Simulation summary

Hg4Mg3Se2Te5 [No. 160]; LDA; computed band gap 0.0 eV
La4SbSe2S [No. 69]; vdW-DF2 (remark: doubtful: it includes the strain energy of another functional's geometry); formation energy -1.8 eV/atom
gamma-CuTi [No. 129]; HSE06; volume 14 Å³/atom [measured: volume 14.22 Å³/atom (diffraction)]
Cu4AgTa [No. 216], cell parameters taken from TaRhCu4; r2SCAN; density of states within about 0.2 eV of the Fermi level 0.221 states/eV per atom; shear modulus (Hill average) 101.1 GPa; Young's modulus (Hill average) 264.0 GPa; elastic constant C11 339.2 GPa; elastic constant C12 169.2 GPa; elastic constant C44 113.6 GPa
Hg3MgSe3Te [No. 156], -1.5% equibiaxial strain in (11-20); PET-MAD-S 1.6+D3(BJ) (machine-learned potential); energy relative to the unstrained cell 2.312 meV/atom; mean in-plane stress, positive in tension -0.842 GPa
Pt7Co [No. 225]; r2SCAN; formation energy -0.1 eV/atom
Cs2GeClBr3 [No. 71]; rSCAN; onset of strong absorption (10 per μm) 1.985 eV; refractive index at 589 nm 2.234; refractive index at 193 nm 1.577; extinction coefficient at 193 nm 0.484
C4F6 [R-3m], at 1.5 GPa; r2SCAN+D3(BJ) (remark: doubtful); electron effective mass 4.97 m_e
Sn3Sr4O10 [No. 139]; r2SCAN; formation energy -2.6 eV/atom
SnSe2 [No. 166]; r2SCAN+rVV10; computed band gap 0.9 eV [measured: SnSe2 (P-3m1): band gap 1.23 eV (piezoreflectance and absorption)]
CrHfF6 [I4/mmm], spins ferromagnetic; PBEsol; formation energy -3.2 eV/atom
HfSc2MgN4 [No. 10]; PET-MAD-S 1.6 (machine-learned potential); shear modulus (Hill average) 163.1 GPa; Young's modulus (Hill average) 383.6 GPa; Poisson's ratio (Hill average) 0.176; longitudinal speed of sound in a polycrystal 8.004 km/s; transverse speed of sound in a polycrystal 5.019 km/s; elastic Debye temperature 735.9 K